SnGeSe3 (C2/m) / rev-vdW-DF2 / V/N 28 Å³ per atom
AgCuI2 (I-42d), (102) surface / r2SCAN+rVV10 / surface energy γ 0.2 J m-2
Mo7C2 (P21/c) / r2SCAN meta-GGA / net spin moment 0.0 μB/atom
Li2TlBi (P63/mmc) / r2SCAN+rVV10 / D_calc 7.84 g/cm3 / decomposition energy (negative if stable) 33 meV atom⁻¹ / E_coh per atom 2.43 eV per atom / N(E_F) 0.01 per eV per atom
zinc-blende manganese monoselenide / HSE06 hybrid DFT / calculated smallest direct band-gap energy E_g,dir 3.26 eV [experiment: MnSe (F-43m): band gap 3.4 eV (film)]
BiGeRuO7 (Cmc21) / r2SCAN+rVV10 / D_calc 6.22 g/cm3 / decomposition energy (negative if stable) 194 meV atom⁻¹ / E_coh per atom 4.46 eV per atom
Sc2Ag3 (I4/mmm) / r2SCAN meta-GGA / V/N 19 Å³ per atom
CoInIrS4 (P2/c) / r2SCAN+rVV10 / net spin moment 0.0 μB/atom
In2BiSb (Cmmm) / r2SCAN+rVV10 / V/N 38 Å³ per atom
Sr7Ta4V2O21 (R32) / r2SCAN meta-GGA / modulus of rigidity 78 GPa / modulus of elasticity in tension 199 GPa
Ag6O(SeO3)2 (R-3m) / HSE06 hybrid DFT / formation energy per atom -0.3 eV per atom
Ti3Mn3N (Fd-3m) / GGA-PBEsol / formation energy per atom -0.8 eV per atom